Calculated properties

* In2Y2Se (space group R-3m, no. 166): r²SCAN+SOC formation energy per atom -1.09 eV atom⁻¹
* In4AuPdSc6 (space group I4/mmm, no. 139): HSE06 formation energy per atom -0.66 eV atom⁻¹
* PtSe2Br6 (space group P-1, no. 2): rev-vdW-DF2 formation energy per atom -0.39 eV atom⁻¹
* In2Cu2Te3S (space group C2, no. 5): HSE06 formation energy per atom -0.46 eV atom⁻¹
* Ga2In4As3Sb3 (space group P3m1, no. 156): r²SCAN+SOC formation energy per atom -0.25 eV atom⁻¹
* AgRbS (space group P4/nmm, no. 129): PBEsol formation energy per atom -0.62 eV atom⁻¹
* CuMo3 (space group Pm-3n, no. 223): mBEEF formation energy per atom 0.16 eV atom⁻¹
* V2CdCaO7 (space group C2, no. 5): LDA (remark: doubtful: it includes the strain energy of another functional's geometry) formation energy per atom -2.63 eV atom⁻¹
* Ni3Sn-type lanthanum trialuminide (space group P6_3/mmc, no. 194): HSE06 (remark: doubtful: it includes the strain energy of another functional's geometry) formation energy per atom -0.53 eV atom⁻¹; vs experiment: formation enthalpy = -176 kJ/mol, or -0.456 eV/atom (powder, direct calorimetry)
* ScYRb2Se2S2 (space group P2/m, no. 10): HSE06 formation energy per atom -1.93 eV atom⁻¹
* MoW3N8 (space group P-6m2): PBEsol formation energy per atom -0.49 eV atom⁻¹
* Ni2LaCaSi4 (space group Amm2, no. 38): SevenNet-l3i5 (machine-learned potential) formation energy per atom -0.71 eV atom⁻¹
* HfS2Cl2 (space group P-1, no. 2): r²SCAN+D3(BJ) formation energy per atom -1.67 eV atom⁻¹
* CsCdYF6 (space group P312): HSE06 formation energy per atom -3.32 eV atom⁻¹
* RhAgS2 (space group P3m1, no. 156): PBEsol formation energy per atom -0.33 eV atom⁻¹
* Ca2SrBaS8 (space group P2, no. 3): SOGGA formation energy per atom -1.37 eV atom⁻¹
* Zn3MgSe4 (space group Pm, no. 6): vdW-DF2 formation energy per atom -0.91 eV atom⁻¹
* PbCa4O5 (space group I4/m, no. 87): HSE06 formation energy per atom -2.54 eV atom⁻¹
* Zn3Be3S4Te2 (space group P3m1, no. 156): PET-OMat-S (machine-learned potential) formation energy per atom -0.68 eV atom⁻¹
* Be3ZnMg2As3H3 (space group R3, no. 146): r2SCAN formation energy per atom -0.17 eV atom⁻¹
* indium(I) sulfide (In2S) (space group P-3m1, no. 164): r2SCAN formation energy per atom -0.38 eV atom⁻¹
* CsCaH2F (space group P4/mmm): r2SCAN formation energy per atom -1.59 eV atom⁻¹
* SnHgCu2Te4 (space group I-42m, no. 121): r2SCAN formation energy per atom -0.19 eV atom⁻¹
* Er2Ni2Al (space group Immm): r2SCAN formation energy per atom -0.58 eV atom⁻¹